Nb2Si6C5Ge3 (P3m1) by rev-vdW-DF2 -> mean atomic volume 14.2 Å³ per atom
rock-salt NbC (Fm-3m), +2.4% biaxial strain in the (001) plane by DFT-r2SCAN -> mean atomic volume 11.7 Å³ per atom [experiment: unstrained NbC (Fm-3m): volume 11.16 Å³/atom (diffraction)]
Nb₄CN₃ (Cmmm, no. 65) by MACE-MPA-0 (machine-learned potential) -> mean atomic volume 11.1 Å³ per atom
InGaTe3 (Cc) by DFT-PBE -> mean atomic volume 35.3 Å³ per atom
TiHfBa₂O₆ (Fm3̄m, no. 225) by PET-MAD-S 1.6 (machine-learned potential) (remark: doubtful: the cells may differ in a second way, such as a distortion that only some of them made, so their differences needn't come from the stated change) -> mean atomic volume 13.6 Å³ per atom
Ca2RuO4 (Cmce), +1% biaxial strain in the (001) plane by DFT-r2SCAN -> mean atomic volume 12.6 Å³ per atom [experiment: unstrained Ca2RuO4 (Pbca): volume 12.69 Å³/atom (diffraction)]
Al4P3Sb (Cm) by DFT-PBEsol -> mean atomic volume 22.4 Å³ per atom
BiNbLi₂O₆ (R3, no. 146), R3 site ordering, fraction of unlike pairs = 54% by MACE-MPA-0+D3(BJ) (machine-learned potential) -> mean atomic volume 11.9 Å³ per atom
ZrHf₄C₄O (R3m, no. 160) by MACE-MPA-0 (machine-learned potential) -> mean atomic volume 12.5 Å³ per atom
PbSe (I4/mmm, no. 139) by DFT (LDA) -> mean atomic volume 27.1 Å³ per atom [experiment: PbSe (Fm-3m): volume 28.67 Å³/atom (298 K, diffraction)]
MgF₂ (P6₂22, no. 180) by DFT-PBEsol -> mean atomic volume 21.9 Å³ per atom [experiment: MgF2 (P42/mnm): volume 10.73 Å³/atom (diffraction)]
GaInCu₂O₄ (Pnnm, no. 58), (100) biaxial strain, ε = +2% by BLYP -> mean atomic volume 13.8 Å³ per atom
AgCo₃ (Pmmm, no. 47), (001) biaxial strain, ε = -1.5% by PET-OMat-S (machine-learned potential) -> mean atomic volume 12.6 Å³ per atom
L10 AuAg (P4/mmm), -1.5% uniaxial strain along [100] by MACE-MPA-0 (machine-learned potential) -> mean atomic volume 17.9 Å³ per atom
BaIr2P2 (I4/mmm) by DFT-r2SCAN -> mean atomic volume 20.1 Å³ per atom [experiment: volume 19.58 Å³/atom (diffraction)]
ordered Sc₀.₅Ga₀.₅N (R3̄m, no. 166), (101̄0) biaxial strain, ε = -0.5% by DFT-PBE -> mean atomic volume 10.6 Å³ per atom
GeSi₂N₄ (Imma, no. 74) by SevenNet-l3i5 (machine-learned potential) -> mean atomic volume 9.0 Å³ per atom
TiMoCu6 (Pmm2) by AM05 -> mean atomic volume 12.2 Å³ per atom
Pb₃C₂Ge (Cmc2₁, no. 36) by DFT-PBEsol -> mean atomic volume 21.8 Å³ per atom
Re₂YSiC (Cmcm, no. 63) by PET-OMat-S (machine-learned potential) -> mean atomic volume 15.7 Å³ per atom
Sn₂GePb (P3m1, no. 156), -2% [0001] uniaxial strain by DFT-PBEsol -> mean atomic volume 32.5 Å³ per atom
MnS2 (Pa-3), spins ferromagnetic by DFT (LDA) -> mean atomic volume 13.1 Å³ per atom
PdPtSi (I4̄m2, no. 119) by DFT-PBE -> mean atomic volume 15.8 Å³ per atom
BaAl2HfO6 (R32) by DFT-PBEsol -> mean atomic volume 10.8 Å³ per atom
Al₄NP₃ (R3m, no. 160) by DFT-PBE -> mean atomic volume 18.2 Å³ per atom
Cd4AsPCl2 (P1) by PET-OMat-S+D3(BJ) (machine-learned potential) -> mean atomic volume 28.3 Å³ per atom
CdHgTe2 (R3m) by PET-OMAD-S (machine-learned potential) -> mean atomic volume 34.4 Å³ per atom
Al₂BiLaO₆ (P3̄m1, no. 164) by DFT-PBE -> mean atomic volume 13.5 Å³ per atom
VNb₂Ti₃N₆ (Amm2, no. 38), (001) biaxial strain, ε = -1.5% by PET-OMat-S (machine-learned potential) -> mean atomic volume 9.7 Å³ per atom
Sr2Ni7Cd3O14 (C2/m) by PBE+U -> mean atomic volume 12.2 Å³ per atom
Al5InN6 (C2/m) by DFT-PBEsol -> mean atomic volume 9.1 Å³ per atom
TiReGe (P-62m), +1% uniaxial strain along [11-20] by SevenNet-0 (machine-learned potential) -> mean atomic volume 15.1 Å³ per atom